First-principles data

Within r²SCAN, ZrInGa2 (I-4m2) is found to have a mean atomic volume of 19 Å3/atom.
m-MnLiO2 was studied in PBEsol (remark: not the ground state), where its mean atomic volume equals 9 Å3/atom. When MnLiO2 (Pmmn) is measured, the volume is 9.23 Å³/atom (diffraction).
LiLaPtSn (F-43m) was studied in rMS-RPBEl, where its mean atomic volume equals 21 Å3/atom.
Within r²SCAN, YInO2S (P4mm) is found to have a mean atomic volume of 18 Å3/atom.
PtRh2Ir (I4/mmm) was studied in PBEsol, where its mean atomic volume equals 14 Å3/atom.
Within LDA, CdHgZn2O4 (R3m) is found to have a mean atomic volume of 14 Å3/atom.
Within HSE06, Cd8S6SeTe (R3m) is found to have a mean atomic volume of 27 Å3/atom.
Within HSE06, PtRu (R-3m) is found to have a mean atomic volume of 14 Å3/atom.
GaNiCoZr (Imm2) was studied in PBEsol, where its mean atomic volume equals 14 Å3/atom.
TlGa4AlP6 (P3m1) was studied in PBEsol, where its mean atomic volume equals 21 Å3/atom.
Within HSE06, SnSi3 (Cm) is found to have a mean atomic volume of 23 Å3/atom.
AgCuSiSe3 (P21) was studied in B3LYP, where its mean atomic volume equals 24 Å3/atom.
Within rVV10, CClN (Pmmn) is found to have a mean atomic volume of 19 Å3/atom. Experimentally, it has a volume of 21.63 Å³/atom (diffraction).
Au4Si (I-42m) was studied in LDA, where its mean atomic volume equals 17 Å3/atom.
K2RbFrOI2 (I4mm) was studied in PBEsol, where its mean atomic volume equals 38 Å3/atom.
anti-ThCr2Si2-type BiLa2O2 (biaxial ε∥ = -1.6%, (001) plane) was studied in r²SCAN, where its mean atomic volume equals 23 Å3/atom.